Simulation summary

In the lab, HoTiGe (P4/nmm) shows a volume of 20.30 Å³/atom (diffraction).
Task: estimate the GGA-PBEsol result for HoTiGe (space group P4/nmm, #129).
Answer: volume 20.4 Å³/atom

Task: estimate the r²SCAN result for a (10-10)-oriented surface of AuAg5 (space group P-62m, #189) (8.6 Å thick film).
Answer: calculated band gap 0.00 eV

Task: estimate the GGA-PBEsol result for a (11-20)-oriented surface of GeSi3C (space group R-3m, #166) (5.4 Å thick film).
Answer: surface energy 0.99 J/m2

Task: estimate the r²SCAN result for a (010)-oriented surface of CdZn2Se3 (space group Cc, #9) (6.1 Å thick film).
Answer: surface energy 0.43 J/m2

As measured, bulk Y2Ti2O5S2 (I4/mmm) has a band gap of 1.9 eV.
Q: What does EV93 give for a (101)-oriented surface of YTOS (Y2Ti2O5S2) (space group I4/mmm, #139) (7.4 Å thick film)?
A: The calculated smallest direct gap is 1.574 eV.

Task: estimate the r2SCAN+SOC result for a neutral Sr vacancy in SrY2Al9 (space group R-3m) (48-atom cell).
Answer: density of states within about 0.4 eV of the Fermi level 0.412 states/eV per atom

Q: What does HSE give for a (100)-oriented surface of Sc5Co2In4 (space group Pbam, #55) (7.5 Å thick film)?
A: The work function is 3.72 eV.

Q: What does PET-OMat-S (machine-learned potential) give for Sc8C2Bi3Pb (space group Amm2)?
A: The energy of formation is -0.69 eV/atom.